FeAs2 (Pnnm) / r²SCAN / E_f -0.13 eV atom⁻¹; vs observed: formation enthalpy = -86 kJ/mol, or -0.2971 eV/atom (powder, high-temperature calorimetry by Stolyarova)
Al2SbP (P-4m2) / r²SCAN / E_f -0.43 eV atom⁻¹
Ti2CAs (P6_3/mmc) / r²SCAN / E_f -1.01 eV atom⁻¹
Ca4ZnO5 (C2/m) / r²SCAN / E_f -2.84 eV atom⁻¹
RbBiO2 (C2/c) / r²SCAN / E_f -1.47 eV atom⁻¹
CdNaAs (Pnma) / r2SCAN+rVV10 / E_f -0.51 eV atom⁻¹
Ca4As2S (I-42d) / r2SCAN+rVV10 / E_f -1.69 eV atom⁻¹
Co2SiO4 (Pnma) / r2SCAN+U / E_f -2.07 eV atom⁻¹; vs observed: formation enthalpy = -336.2 kcal/mol (298 K)
Co3YB2 (P6/mmm) / r²SCAN / E_f -0.40 eV atom⁻¹
Au2Ta (P6/mmm) / r²SCAN / E_f -0.04 eV atom⁻¹
Cu3NiO6H6Cl2 (R-3m) / r2SCAN+U+rVV10 / E_f -1.04 eV atom⁻¹
BaGeN2 (Cmce) / r²SCAN / E_f -0.69 eV atom⁻¹
Os2Nb2La (I4/mmm) / GGA-PBEsol / E_f -0.14 eV atom⁻¹
Rb2GeTeO6 (R3) / r²SCAN / E_f -1.60 eV atom⁻¹
MnLi2F5 (C2/c) / r2SCAN+U / E_f -3.00 eV atom⁻¹
Ag2S3 (C2/c) / HSE / E_f 0.00 eV atom⁻¹
Sn6Au4K (Fddd) / r²SCAN / E_f -0.21 eV atom⁻¹
ZrTiMo (Imma) / r²SCAN / E_f -0.07 eV atom⁻¹
TiAlN2 (P4/mmm) / r²SCAN / E_f -1.52 eV atom⁻¹
AgRhS2O8 (C2/m) / r2SCAN+rVV10 / E_f -1.19 eV atom⁻¹
TlTi3 (I4/mmm) / r²SCAN / E_f -0.06 eV atom⁻¹
Ag2ZnC2O6 (R-3) / r2SCAN+rVV10 / E_f -1.18 eV atom⁻¹
RuZnO4 (P2/c) / r²SCAN / E_f -1.12 eV atom⁻¹
GaIr2SrSi (P4/nmm) / r²SCAN / E_f -0.83 eV atom⁻¹
Ni2Ta4C (Fd-3m) / r²SCAN / E_f -0.47 eV atom⁻¹
CaBaP4O12 (P2_1/c) / r2SCAN+rVV10 / E_f -2.77 eV atom⁻¹
half-Heusler BiNiY / r2SCAN+rVV10 / E_f -0.76 eV atom⁻¹
cubic BaZrO3 (Pm-3m) / HSE / E_f -3.42 eV atom⁻¹; vs observed: formation enthalpy = -1779.5 kJ/mol (298 K)
Ru2Ge3 (P-4c2) / HSE / E_f -0.49 eV atom⁻¹
NbTaO4 (C2/m) / r²SCAN / E_f -2.87 eV atom⁻¹
Ca3HgBi2 (P-3m1) / r²SCAN / E_f -0.88 eV atom⁻¹
GaNa5Ge2 (Ibam) / r²SCAN / E_f -0.11 eV atom⁻¹